Computed values

With HSE06 hybrid DFT, we obtain for Sr2Se3 (I41md) (on the lattice of Ba2Se3) a calculated band gap E_g of 1.51 eV. Calculations on Cs2ZnGeTe4 (I-42m) with evGW0@PBEsol yield a calculated band gap E_g of 1.93 eV. Calculations on PdNi2Al (P4/mmm, no. 123) (under uniaxial strain of -1.5% in the [001] direction, other dimensions fixed) with rSCAN yield a calculated band gap E_g of 0.00 eV. Calculations on In6N3PAs2 (P31m, no. 157) with DFT (PBEsol) yield a calculated band gap E_g of 0.00 eV. With GW (G0W0 from r2SCAN), we obtain for K2NaLiTeSe (I2_12_12_1, no. 24) a calculated band gap E_g of 4.01 eV. Calculations on InAlN2 (P3m1, no. 156) (+0.5% (11-20) biaxial strain) with HSE06 hybrid DFT yield a calculated band gap E_g of 2.02 eV. In experiments on Al0.5In0.5N (alloy, wurtzite, P63mc), the optical gap is 2.56 eV (film, sputtered on sapphire, degenerate n-type 10^20-10^21 cm-3, Burstein-Moss shifted). With DFT-LDA, we obtain for MgZnO2 (P4/mmm, no. 123) (external pressure of 5 GPa) a calculated band gap E_g of 1.76 eV. Measurements on Mg0.5Zn0.5O (alloy) find a band gap of 4.5 eV (film, metastable solid solution). With r2SCAN+SOC, we obtain for Ag4Sc (I4/m, no. 87) a calculated band gap E_g of 0.00 eV. With HSE12, we obtain for CaIrPtSi2 (I-4m2, no. 119) a calculated band gap E_g of 0.00 eV. With PBE0, we obtain for tetragonal YNbO4 (I4_1/a, no. 88) (+0.8% (001) biaxial strain) a calculated band gap E_g of 6.20 eV. As measured, unstrained YNbO4 (monoclinic fergusonite, C2/c) has a band gap of 4.55 eV (powder, UV-vis diffuse reflectance). Calculations on GaS (R3m) (-1.5% biaxial strain in the (0001) plane) with r2SCAN0 yield a calculated band gap E_g of 3.34 eV. In the lab, GaS (3-layer polytype, R3m) shows a band gap of 2.53 eV (nanostructure, optical). Calculations on Li3Sb (Fm-3m) with ωB97X yield a calculated band gap E_g of 4.73 eV. In experiments on Li3Sb (Fm-3m), the band gap is 1.25 eV (β). With HSE06+D3(BJ), we obtain for ZrS2 (R-3m) (at 2 GPa) a calculated band gap E_g of 0.91 eV. When ZrS2 (1T octahedral layered, P-3m1) at ambient pressure is measured, the band gap is 1.68 eV. Calculations on BaHfRuAs2 (I-4m2) with mBEEF yield a calculated band gap E_g of 0.00 eV. With r2SCAN meta-GGA, we obtain for CaBiAsO6 (P312, no. 149) (+0.5% (11-20) biaxial strain) a calculated band gap E_g of 2.19 eV. Calculations on Hg2Zn3S2Se3 (R3m, no. 160) with DFT (PBEsol) yield a calculated band gap E_g of 0.00 eV.